{"compound": "CuPt-ordered GaAlAs2", "space_group": "R3m", "system": "-0.75% uniaxial strain along [0001]", "method": "PBEsol", "effective mass of electrons [m0]": 0.06}
{"compound": "ordered CaBr₁.₅I₀.₅", "space_group": "P6̄m2", "method": "PBE", "theoretical Eg [eV]": 3.39}
{"compound": "MgP₂O₆", "space_group": "P4₂/mnm", "method": "PBEsol", "bulk modulus K [GPa]": 242}
{"compound": "ordered TiSi₀.₅Ge₀.₅", "space_group": "Pmma", "system": "+2% biaxial strain in the (010) plane", "method": "r²SCAN", "density of states within about 0.2 eV of the Fermi energy [states/eV per atom]": 0.419, "average of the two in-plane principal stresses (tension taken as positive) [GPa]": 3.217}
{"compound": "In₃Ga₂AlN₆", "space_group": "Cm", "method": "PET-MAD-S 1.6 (machine-learned potential)", "isotropic shear modulus μ (Hill approximation) [GPa]": 79.35, "E_VRH [GPa]": 205.2, "Hill-averaged Poisson ratio": 0.293, "calculated Vickers hardness (empirical relation) [GPa]": 11.98, "polycrystalline longitudinal sound velocity [km/s]": 6.587, "vt (polycrystal) [km/s]": 3.565}
{"compound": "fct CoPt", "system": "spins ferromagnetic", "measured": "CoPt (P4/mmm): volume 13.34 Å³/atom (diffraction)", "method": "PBEsol", "volume per atom [Å^3/atom]": 13.0}
{"compound": "ZrSiO₄", "space_group": "F4̄3m", "measured": "ZrSiO4 (I41/amd): volume 10.94 Å³/atom (diffraction)", "method": "MACE-MPA-0 (machine-learned potential)", "volume per atom [Å^3/atom]": 24.1}
{"compound": "CuInI₄", "space_group": "R3̄m", "method": "MACE-MPA-0 (machine-learned potential)", "volume per atom [Å^3/atom]": 38.0}